formula & symmetry & case & method & result & experimental value \\
\hline
rhombohedral YZrN₂ & R3̄m, no. 166 & - & r²SCAN, with independent particles & film's extinction coefficient k at 193 nm 1.25; film's refractive index n at 193 nm 2.65; thickness for an optical density of 3 at 193 nm 82 nm & - \\
monoclinic NaBaSbS₃ & P2₁/c, no. 14 & - & r²SCAN & volume 27.6 Å³/atom & volume = 26.95 Å³/atom (296 K, diffraction) \\
2H-BaNiO₃(101̄0) surface & P6₃/mmc, no. 194 & non-spin-polarized & r²SCAN & surface energy 0.69 J/m2 & - \\
orthorhombic V₂BC(111) surface & Cmcm, no. 63 & - & GGA-PBEsol & work function 4.52 eV & - \\